formula	space group	system	method	remark	result	observed
sphalerite-type cadmium(II) selenide	-	-	DFT (PBEsol)	-	crystal density 5.628 g/cm3; average nearest-neighbor distance 2.637 angstrom; a-axis lattice constant 6.090 angstrom; avg. NN distance at the Cd site (4 neighbors) 2.637 angstrom	density 5.74 g/cm³ (zincblende, 300 K), a = 6.05 Å (β (cubic))
Al3B5N8	Pmm2	-	rev-vdW-DF2	-	volume 10.3 Å3/atom	-
Ge2SbTe5Y	P3m1	+0.8% uniaxial deformation along [0001]	DFT-LDA	-	total energy per atom referenced to zero strain 0.299 meV/atom; σ_uniaxial (tensile > 0) 0.490 GPa	-
Fe3Rh	Fm-3m	-	MACE-MPA-0 (machine-learned potential)	without LO-TO splitting	highest phonon wavenumber at q = 0 (without LO–TO splitting) 223 1/cm	-
AsP5Ta6	P-62m	under uniaxial strain of +3% in the [0001] direction, other dimensions fixed	DFT (PBE)	-	average DOS within approximately ±0.4 eV of the Fermi level 0.320 states/eV per atom	-
PtSi2Zr	Pmn21	-1.5% biaxial strain parallel to (001)	MACE-MPA-0 (machine-learned potential)	-	total energy per atom referenced to zero strain 5.488 meV/atom; mean in-plane stress σ∥ (positive = tensile) -3.775 GPa	-
AgCoCu2	R-3m	-	DFT (PBEsol)	-	crystal density 9.686 g/cm3; average nearest-neighbor distance 2.520 angstrom; a-axis lattice constant 2.619 angstrom; c-axis lattice parameter 25.45 angstrom; avg. NN distance at the Co site (12 neighbors) 2.553 angstrom	-
SnSi7C8	R3m	-	PET-OMAD-S+D3(BJ) (machine-learned potential)	-	frequency of the lowest Γ-point optical mode (negative values denote imaginary frequencies) 72.92 1/cm	-
nickel	-	-	rev-vdW-DF2	-	volume 10.6 Å3/atom	volume 10.94 Å³/atom (293 K, diffraction)
tantalum(III) nitride	P63mc	in the WN lattice	r2SCAN meta-GGA	-	c11 549.1 GPa; c12 204.2 GPa; c13 247.3 GPa; c33 801.8 GPa; c44 -2.09 GPa	-
cubic silver metaniobate	-	-	MACE-MPA-0+D3(BJ) (machine-learned potential)	-	volume 12.9 Å3/atom	AgNbO3 (Pbcm): volume 12.15 Å³/atom (292 K, diffraction)
BaBiNaO6Zr	P4/nmm	-	MACE-MPA-0+D3(BJ) (machine-learned potential)	-	E_f -2.39 eV per atom	-
MgMnO4Pt	Imma	ferromagnetically ordered	DFT (PBEsol)	-	a-axis lattice constant 5.715 angstrom; b-axis lattice constant 6.022 angstrom; c-axis lattice parameter 9.380 angstrom; crystal density 6.961 g/cm3; average nearest-neighbor distance 1.958 angstrom	-
KAg3Se2	C2/m	+3% biaxial strain in the (010) plane	DFT (PBE)	-	volume 25.9 Å3/atom	unstrained KAg3Se2 (C2/m): volume 23.98 Å³/atom (diffraction)
NbSi	Cmmm	-	DFT (PBE)	-	volume 16.0 Å3/atom	-
3R-moly disulfide	R3m	+2.25% biaxial strain parallel to (0001)	GFN1-xTB (tight binding)	doubtful: it relaxed to a cell whose proportions differ from the given one's by over 8%	calculated smallest direct gap 1.145 eV	-
MgCdZn2S4	Amm2	+3.6% biaxial strain in the (010) plane	PET-OMat-S (machine-learned potential)	-	total energy per atom referenced to zero strain 19.79 meV/atom; mean in-plane stress σ∥ (positive = tensile) 3.824 GPa	-
normal spinel dimagnesium titanate	Fd-3m	-	DFT (PBE)	without LO-TO splitting	highest phonon wavenumber at q = 0 (without LO–TO splitting) 748 1/cm	Mg2TiO4 (alloy, Fd-3m): highest zone-centre phonon 728 cm⁻¹ (Raman spectroscopy)
C4Ge4NbSi7	P3m1	-	DFT (PBEsol)	-	average DOS within approximately ±0.4 eV of the Fermi level 0.320 states/eV per atom	-
AlNaPt3	P6/mmm	+1% uniaxial deformation along [0001]	DFT (PBE)	-	average lateral strain -0.265 %	-
PbCaNb2O6	P4/mmm	-	WC	-	volume 13.0 Å3/atom	-
As3PS12Zr2	Pm	+1.5% shear deformation between [001] and [010]	r²SCAN+D3(BJ)	-	total energy per atom referenced to zero strain 0.173 meV/atom; shear stress 0.144 GPa	-
Ga3N2P	P63mc	-	DFT (PBEsol)	-	volume 14.0 Å3/atom	-
AlGaO3	Cm	-	LAK	-	calculated band gap 4.27 eV	AlGaO3 (alloy, R-3c): band gap 6.45 eV (film, XPS energy-loss onset)